First-principles data

[r²SCAN] Ti2NbAlC2 (P3m1): E_form = -0.9 eV/atom
[MS-B86bl] TaTi2AlB (P4/mmm): E_form = -0.3 eV/atom
[r²SCAN] aluminum boride AlB2 (P6/mmm): mass per unit volume = 3.183 g/cm3, average nearest-neighbour interatomic distance = 1.945 Å, a = 2.995 Å, unit cell dimension c = 3.263 Å, average distance from Al to its 12 nearest neighbors = 2.377 Å; vs measured: density = 3.17 g/cm³ (theoretical density), a = 3.005, c = 3.253 Å (X-ray powder diffraction)
[r2SCAN+D3(BJ)] TlSiS3 (P-31m), +1% isotropic strain within the (0001) plane: a = 6.385 Å, unit cell dimension c = 6.514 Å, mass per unit volume = 4.746 g/cm3, average nearest-neighbour interatomic distance = 2.260 Å, shortest bond length from Si to its first coordination sphere = 2.131 Å, longest Si bond length in the first coordination shell = 2.296 Å
[r²SCAN] barium aluminum tin oxide BaAl2SnO6 (R-3): V/N = 14 Å3/atom
[SevenNet-l3i5 (machine-learned potential)] intermetallic Ti2CoIn (F-43m): lowest optical phonon frequency at Γ (imaginary shown as negative) = 121.8 cm^-1
[rSCAN] magnesium mercury selenide MgHg2Se3 (P63mc), in the unit cell of MgCd2Se3: calculated direct band gap = 0.224 eV
[B3LYP] magnesium beryllium telluride Mg3BeTe4 (P-43m) (remark: doubtful: it includes the strain energy of another functional's geometry): excess enthalpy over a mechanical mixture of F-43m BeTe and F-43m MgTe = 41.94 meV/atom
[PBEsol] strontium bismuth sulfide SrBi2S6 (P-31m), uniaxial strain ∥ [1-100]: -1% (remark: without LO-TO splitting): highest-frequency Γ mode without LO–TO splitting = 288 cm^-1
[PBEsol+D3(BJ)+SOC] rock-salt CdS, uniaxial strain ∥ [110]: +1% (remark: doubtful: the gap is so narrow that the bands may be crossed or inverted): calculated direct band gap = 1.490 eV; vs measured: unstrained CdS (greenockite, P63mc): band gap = 2.4 eV
[PBEsol+D3(BJ)] Zn2SiO4 (I-42m), at 3 GPa: calculated band gap = 2.7 eV; vs measured: Zn2SiO4 (willemite, R-3) at ambient pressure: band gap = 5.4 eV
[vdW-DF] ordered BCl0.5Br2.5 (Pm), 8 GPa: V/N = 23 Å3/atom
[HSE06+D3(BJ)] zirconium tungsten sulfide ZrW2S6 (C2/m): calculated band gap = 0.0 eV
[HSE06] Ca4As2BrI (R-3m), +1.5% shear strain between [11-20] and [1-100]: calculated band gap = 2.2 eV
[AM05] intermetallic Au4In7Sn (P-43m): V/N = 23 Å3/atom
[HSE06] rutile VO2 (remark: without LO-TO splitting): highest-frequency Γ mode without LO–TO splitting = 817 cm^-1; vs measured: VO2 (low-temperature phase, P21/c): highest zone-centre phonon = 710 cm⁻¹ (infrared-active, E perpendicular to a_m, infrared spectroscopy)
[PBEsol] ZnCoP2O7 (P1) (remark: without LO-TO splitting): highest-frequency Γ mode without LO–TO splitting = 1102 cm^-1
[HSE06] calcium magnesium rhodium nitride CaMgRh2N2 (P4/mmm): V/N = 15 Å3/atom
[r²SCAN] intermetallic VAu (P4/nmm): lowest optical phonon frequency at Γ (imaginary shown as negative) = 102.8 cm^-1
[TM] Sn2Ge3SeTe4 (R3m): electron effective mass = 0.38 mₑ
[SCAN+rVV10] Ga7P5As2 (R3m): calculated direct band gap = 1.374 eV
[LDA] InAl2NP2 (Imm2), ε_biax = +3% in the (001) plane, all other strains zero: ΔE vs. the undeformed cell = 21.29 meV/atom, mean biaxial stress (tension positive) = 6.090 GPa
[r²SCAN] magnesium mercury zinc selenide Mg2HgZn2Se5 (I-4m2), 1.5 GPa (remark: without LO-TO splitting): highest-frequency Γ mode without LO–TO splitting = 344 cm^-1
[r²SCAN] ordered AlP0.25As0.75 (P-4m2), +1% isotropic strain within the (001) plane: lowest optical phonon frequency at Γ (imaginary shown as negative) = 91.44 cm^-1, mean phonon thermal conductivity κph at a temperature of 300 K = 58.29 W/mK, κL (⊥ c, 300 K) = 64.08 W/mK, lattice thermal conductivity κL along c at 300 K = 46.71 W/mK, direction-averaged lattice contribution to the thermal conductivity at 300 K with every element isotopically pure = 58.29 W/mK
[r2SCAN+D3(BJ)-ATM] tantalum sulfide Ta2S5 (Cmmm): E_form = -0.8 eV/atom
[HSE06] barium telluride BaTe (R3m): V/N = 44 Å3/atom; vs measured: BaTe (Fm-3m): volume = 42.62 Å³/atom (diffraction)
[PBEsol] Cd2Mg3ZnTe6 (P1): a = 7.822 Å, lattice constant b = 7.824 Å, unit cell dimension c = 7.827 Å, mass per unit volume = 4.784 g/cm3, average nearest-neighbour interatomic distance = 2.722 Å
[r²SCAN] YNi4Sn (Cmmm), on the lattice of YNi4Ge: average nearest-neighbour interatomic distance = 2.446 Å, average of the 8 shortest interatomic distances from the Sn site = 2.463 Å
[r2SCAN+D3(BJ)] tungsten ruthenium germanide WRu3Ge4 (R3): V/N = 14 Å3/atom
[r²SCAN] InGa2P2As (I-4m2): electron effective mass = 0.09 mₑ
[mBEEF] gray tin (Sn), +0.5% isotropic strain within the (110) plane: V/N = 35 Å3/atom; vs measured: unstrained Sn (Fd-3m): volume = 34.19 Å³/atom (diffraction)
[evGW0@r2SCAN] lithium silver gallium sulfide LiAgGa2S4 (I-42m), ε_biax = +2.4% in the (001) plane, all other strains zero: calculated band gap = 2.8 eV